{"compound": "La4Zn2Al intermetallic", "space_group": "R-3m", "method": "GGA-PBEsol", "density of states within about 0.2 eV of the Fermi level [states/eV per atom]": 1.008}
{"compound": "NiAgGa4 intermetallic", "space_group": "P4/mmm", "method": "SevenNet-l3i5 (machine-learned potential)", "remark": "doubtful: it relaxed to a cell whose proportions differ from the given one's by over 8%", "elastic constant C44 [GPa]": 16.34, "Poisson's ratio (Hill average)": 0.394, "longitudinal speed of sound in a polycrystal [km/s]": 3.645, "transverse speed of sound in a polycrystal [km/s]": 1.527, "elastic Debye temperature [K]": 197.4}
{"compound": "Co3Pd5 intermetallic", "space_group": "P4/mmm", "system": "under biaxial strain of +3% in the (001) plane", "method": "DFT-LDA", "density of states within about 0.2 eV of the Fermi level [states/eV per atom]": 1.168, "spin polarisation near the Fermi level [%]": -74.56, "largest spin moment on one atom [μB]": 1.965, "magnetocrystalline anisotropy (positive for an easy axis) [meV/atom]": -0.089, "magnetocrystalline anisotropy per volume (positive for an easy axis) [MJ/m³]": -1.089, "orbital moment of the most magnetic element [μB]": 0.097}
{"compound": "Pb2Sn2MgCdS6", "space_group": "C2", "system": "cell parameters taken from Pb2Sn2MgCdSe6", "method": "r²SCAN", "mean distance to the nearest neighbour [Å]": 2.758, "mean distance from the S site to its 6 nearest neighbours [Å]": 2.994}
{"compound": "rutile SnO2", "system": "under biaxial strain of -0.75% in the (100) plane", "method": "GGA-PBEsol", "mean electron effective mass [m_e]": 0.19, "lab value": "unstrained SnO2 (P42/mnm): electron mass = 0.3 m_e (density-of-states)"}
{"compound": "RbMnBi intermetallic", "space_group": "P4/nmm", "method": "PBEsol+DMFT", "largest lasting moment of a d shell in the paramagnet [μB]": 4.749, "largest instantaneous moment of a d shell [μB]": 4.777}
{"compound": "Sr3CaZn4O8 (strontium calcium zinc oxide)", "space_group": "Pm", "method": "SevenNet-l3i5 (machine-learned potential)", "volume [Å³/atom]": 13.9}
{"compound": "HfZr4Zn5 intermetallic", "space_group": "P4/mmm", "system": "uniaxial [100] strain of -0.8%", "method": "r²SCAN", "volume [Å³/atom]": 18.2}
{"compound": "FeRh4AuGa2 intermetallic", "space_group": "P4/mmm", "method": "r²SCAN", "density [g/cm³]": 11.79, "mean distance to the nearest neighbour [Å]": 2.609, "lattice constant a [Å]": 4.232, "lattice constant c [Å]": 6.318, "mean distance from the Au site to its 8 nearest neighbours [Å]": 2.708}
{"compound": "Ag2AuSn4 intermetallic", "space_group": "C2/m", "method": "GGA-PBEsol", "density of states within about 0.2 eV of the Fermi level [states/eV per atom]": 0.435, "shear modulus (Hill average) [GPa]": 16.29, "Young's modulus (Hill average) [GPa]": 45.51, "Poisson's ratio (Hill average)": 0.397, "longitudinal speed of sound in a polycrystal [km/s]": 3.258, "transverse speed of sound in a polycrystal [km/s]": 1.348}
{"compound": "YMnC2 (yttrium manganese carbide)", "space_group": "Cmcm", "system": "all spins aligned parallel", "method": "HSEsol", "density of states within about 0.4 eV of the Fermi level [states/eV per atom]": 0.144, "spin polarisation near the Fermi level [%]": -32.69, "largest spin moment on one atom [μB]": 2.239}
{"compound": "Ga2AlBN4", "space_group": "P-6m2", "method": "SevenNet-0 (machine-learned potential)", "remark": "doubtful: it relaxed to a cell whose proportions differ from the given one's by over 8%", "formation energy [eV/atom]": -0.31}
{"compound": "Au3Mg4 intermetallic", "space_group": "I4/mmm", "method": "WC", "density of states within about 0.2 eV of the Fermi level [states/eV per atom]": 0.315}
{"compound": "C4H6N2O4", "space_group": "P-1", "system": "under 1 GPa", "method": "r²SCAN+D3(BJ)-ATM", "remark": "doubtful", "mean electron effective mass [m_e]": 5.22}
{"compound": "MoVPt2Te8 (molybdenum vanadium platinum telluride)", "space_group": "P2", "method": "MS-B86bl", "remark": "doubtful", "net magnetic moment [μB/atom]": 0.04}
{"compound": "Mg2GeTe4", "space_group": "I-42m", "system": "cell parameters taken from Mg2SiTe4", "method": "GW (G₀W₀@PBE)", "calculated smallest direct gap [eV]": 2.495}
{"compound": "Pd6Cu2B (palladium copper boride)", "space_group": "Fm-3m", "method": "GGA-PBEsol", "bulk modulus [GPa]": 184}
{"compound": "Co2PtNi8 intermetallic", "space_group": "C2/m", "method": "GGA-PBEsol", "calculated band gap [eV]": 0.00}
{"compound": "FeNO4", "space_group": "C2", "method": "PBEsol+SOC", "net magnetic moment [μB/atom]": 0.00}
{"compound": "La4Ti3O12 (lanthanum titanium oxide)", "space_group": "R-3", "method": "PBE0", "calculated smallest direct gap [eV]": 5.266, "lab value": "optical gap = 3.9 eV (at an unstated temperature, from a diffuse-reflectance Tauc plot, on a powder)"}
{"compound": "AuInGeSe2S2", "space_group": "C2", "method": "HSE", "lattice constant a [Å]": 7.897, "lattice constant b [Å]": 10.90, "lattice constant c [Å]": 5.594, "density [g/cm³]": 5.800, "mean distance to the nearest neighbour [Å]": 2.352, "β of the conventional cell [°]": 133.8}
{"compound": "Ca2MnCrF10 (calcium manganese chromium fluoride)", "space_group": "P-1", "system": "under 6 GPa", "method": "GGA-PBEsol", "volume [Å³/atom]": 12.1}
{"compound": "PdNiSn2", "space_group": "P4mm", "system": "+3% biaxial strain in the (001) plane", "method": "PET-OMat-S (machine-learned potential)", "volume [Å³/atom]": 19.1}
{"compound": "Hf3Ti3Ni4Zn2", "space_group": "I4mm", "system": "I4mm order with 78% unlike pairs", "method": "GGA-PBEsol", "volume [Å³/atom]": 14.9}
{"compound": "rock-salt YS", "space_group": "Fm-3m", "method": "DFT-LDA", "density of states within about 0.2 eV of the Fermi level [states/eV per atom]": 0.412, "mean Fermi velocity [10⁵ m/s]": 9.643}
{"compound": "WMn2B4 (tungsten manganese boride)", "space_group": "Immm", "system": "under biaxial strain of +4.5% in the (010) plane", "method": "r²SCAN", "remark": "doubtful", "energy relative to the unstrained cell [meV/atom]": 57.88, "mean in-plane stress, positive in tension [GPa]": 21.61}
{"compound": "BaEu2Cu6Al3 intermetallic", "space_group": "C2/m", "system": "under biaxial strain of +1.2% in the (010) plane", "method": "r²SCAN", "net magnetic moment [μB/atom]": 1.22}
{"compound": "V4AgAuS8", "space_group": "Cm", "system": "at 3 GPa", "method": "GGA-PBEsol", "volume [Å³/atom]": 17.8}
{"compound": "VFe2Ni3 intermetallic", "space_group": "P4/mmm", "system": "(001) in-plane biaxial strain of +2.4%, no out-of-plane cell relaxation", "method": "GGA-PBEsol", "density of states within about 0.2 eV of the Fermi level [states/eV per atom]": 0.814, "spin polarisation near the Fermi level [%]": -17.57, "largest spin moment on one atom [μB]": 2.596, "mean in-plane stress, positive in tension [GPa]": 9.599}
{"compound": "Fe2AlB2 MAB phase", "method": "HSE", "calculated band gap [eV]": 0.00, "lab value": "band gap = 0 eV (metallic, no gap)"}
{"compound": "NaAg2AlCl6 (sodium silver aluminum chloride)", "space_group": "R3", "method": "GGA-PBEsol", "lowest optical phonon at the zone centre (negative if imaginary) [cm⁻¹]": 36.23, "mean electronic relative permittivity": 3.601, "long-wavelength refractive index (mean over directions)": 1.897, "birefringence (extraordinary less ordinary index)": -0.053}
{"compound": "C2H18CdN2O12S2", "space_group": "P-1", "system": "under 0.5 GPa", "method": "rVV10", "lattice constant a [Å]": 6.928, "lattice constant b [Å]": 7.216, "lattice constant c [Å]": 7.390, "density [g/cm³]": 2.200, "mean distance to the nearest neighbour [Å]": 1.194, "shortest distance from Cd to its first shell of neighbours [Å]": 2.303, "lab value": "C2H18CdN2O12S2 (P-1): a = 6.911, b = 7.306, c = 7.363 Å (single crystal, 293 K, single-crystal X-ray diffraction, on the paper's own axes)"}